Simulation summary

Within rigid-ion Morse (force field), ordered Zr0.5Ti0.5O2 in Cmmm, orthorhombic (ε_biax = +3.6% in the (001) plane) is found to have a V/N of 12.2 A^3/atom. Within PBEsol, B2 lithium bromide is found to have an E − E_rocksalt of 260.2 meV/atom. Zn7S4Se3 in R3m was studied in mBJ, where its hole effective mass (harmonic mean over directions) equals 0.566 m₀. Rb2FeV2O7 in P-42_1m, tetragonal was studied in PBE+U, where its formation enthalpy equals -2.31 eV per atom. WMoS2Te2 in P3m1 (+1.5% biaxial strain in the (0001) plane) was studied in PBE+D3(BJ), where its out-of-plane strain normal to (0001) equals -0.591 %. Within r2SCAN, Ga2AlN3 in I-4m2, tetragonal is found to have a V/N of 11.3 A^3/atom. Within PBE+U, Gd2CuHgAl6 in P4mm, tetragonal is found to have a V/N of 19.8 A^3/atom. Within PBEsol, ZnGeCS in Pmm2 (remark: doubtful: the gap is so narrow that the bands may be inverted) is found to have a hole effective mass (harmonic mean over directions) of 0.569 m₀. ordered Ga0.5Al0.5N in P3m1, trigonal (ε_biax = +2.4% in the (0001) plane) was studied in revPBE+D3(BJ), where its hole effective mass (harmonic mean over directions) equals 0.576 m₀. Within PBE, ordered Al0.25Ga0.75P in P-43m, cubic is found to have a calculated band gap of 1.62 eV. Within PET-OMat-S (machine-learned potential), TiN (titanium nitride) (ε_biax = +1.5% in the (001) plane) is found to have a lowest optical phonon frequency at Γ (imaginary shown as negative) of 447.6 1/cm. Within LDA, Pd (palladium) is found to have a V/N of 14.2 A^3/atom. Measurements on Pd (Fm-3m) find a volume of 14.71 Å³/atom (diffraction).